First-principles data

According to OFR2, Cr1 Pb1 Pt6 [P4/mmm, no. 123] has a cell volume per atom of 15.8 Å3/atom. According to GGA-PBEsol, Mn1 S3 Sn1 [P21/m, no. 11] has a density ρ of 4.384 g/cm³, a nearest-neighbor distance averaged over all atoms of 2.368 Å, an a-axis lattice constant of 6.677 Å, a b of 3.478 Å, a unit-cell edge length c of 9.117 Å and a ∠(a, c) of the conventional cell of 105.1 °. At the DFT-LDA level, C3H6N2S [P21/c, no. 14] (at 2 GPa) shows a cell volume per atom of 7.8 Å3/atom. When C3H6N2S (P21/c) at ambient pressure is measured, the volume is 9.55 Å³/atom (120 K, diffraction). At the r²SCAN level, NaMg2AlSeS3 [Cm] (-1% biaxial strain in the (010) plane) shows a calculated Eg (direct) of 3.858 eV. At the DD-RSH-CAM level, C2H6Hg [P21/c] shows a calculated Eg (direct) of 6.658 eV. At the PET-OMAD-S (machine-learned potential) level, As2 Au3 La1 [C2/m, no. 12] shows a ΔEf of -0.49 eV atom⁻¹. According to r2SCAN+D3(BJ), S3 Se5 Ti3 V1 [P3m1, no. 156] (remark: doubtful: it includes the strain energy of another functional's geometry) has a ΔEf of -1.15 eV atom⁻¹. According to Stillinger-Weber (force field), Cd3 S2 Te2 Zn1 [Pmm2, no. 25] has a lowest q = 0 optical phonon frequency ν_opt (minus sign if imaginary) of 58.22 1/cm. At the GLLB-SC level, Mg1 Se1 Sn1 Te1 [P63mc, no. 186] (remark: doubtful) shows an electron effective mass of 0.37 m₀. According to PET-MAD-S 1.6 (machine-learned potential), Ag5 Sb1 Te4 [C2/m, no. 12] has a lowest q = 0 optical phonon frequency ν_opt (minus sign if imaginary) of -41.91 1/cm. According to Hartree-Fock, Cl3 Ge1 H4 N1 [R3, no. 146] has a strong optical absorption onset E_onset at 10 μm⁻¹ of 9.477 eV, a power reflection coefficient at 589 nm of 4.629 %, an index of refraction at 589 nm of 1.548, an extinction coefficient at 589 nm of 0.000, an index of refraction at 193 nm of 1.651 and an extinction coefficient at 193 nm of 0.000. At the TPSS level, As1 La8 P3 Sb4 [I4/mmm, no. 139] (remark: doubtful: it includes the strain energy of another functional's geometry) shows a ΔEf of -1.39 eV atom⁻¹. At the HSE level, As1 Cu1 Li1 Rb1 [P21/m, no. 11] (+3% biaxial strain in the (001) plane, other dimensions held) shows a nearest-neighbor distance averaged over all atoms of 2.692 Å, a minimum first-shell distance around Rb of 3.414 Å and a longest Rb–neighbour distance in the first coordination sphere of 4.402 Å. According to DD-RSH-CAM, Mg2CdHgTe4 [I-4] (-3% biaxial strain in the (001) plane) has a calculated Eg (direct) of 2.051 eV. At the HSE06+D3 level, C6H18SSi2 [C2/c, no. 15] (at 6 GPa) shows a calculated Eg (direct) of 6.199 eV. At the evGW0@PBEsol level, As1 S2 [C2/m, no. 12] (+2% uniaxial strain along [010], other dimensions held) shows a calculated Eg (direct) of 2.062 eV.